cubic PtK2Br6; r²SCAN; cell volume per atom: 31 Å³/atom; vs measured: volume 30.80 Å³/atom (diffraction)
SrRhIrAs2 (I-4m2); PBEsol, harmonic; minimum PBEsol ω_opt at Γ (< 0 if imaginary): 94 cm⁻¹; PBEsol maximum zone-center phonon frequency without the nonanalytic term: 255 cm⁻¹; PBEsol frequency of the softest cell-doubling mode (negative values denote imaginary modes): 23 cm⁻¹; highest phonon frequency calculated with PBEsol: 255 cm⁻¹
CsTlTe (R3m); r2SCAN with spin-orbit coupling; single-axis share of the spin texture at the conduction band minimum in r²SCAN: 50 %; CBM spin splitting (r2SCAN): 144 meV; VBM spin splitting (r2SCAN): 295 meV; r²SCAN conduction-band-edge Rashba constant: 1.28 eV Å; valley splitting at the valence band maximum (r2SCAN): 295 meV
TaRb3O4 (Cm); r2SCAN, of the electrons alone, at long wavelengths; refractive index anisotropy (Δn): 0.010; optical refractive index: 1.603
CrYS3 (Pnma); HSE; calculated energy band gap: 1.1 eV
Li5Si3B5O16 (P-4); r²SCAN; net magnetic moment μ: 0.0 μB per atom
Rb3TlF6 (P21/c); HSE; calculated energy band gap: 5.7 eV
LuRh3O6 (C2/m), temperature: 300; Boltzmann equation in PET-MAD, on a structure that the potential relaxed and DFT didn't; coherence fraction κ_C/κ_L at 300 K (MLIP, BTE): 2 %; proportion of heat-carrying phonon scattering due to 4-phonon interactions at 300 K (Peierls-Boltzmann equation, machine-learning force field): 4 %; Λ_50 at 300 K (phonon BTE, MLIP): 27.3 nm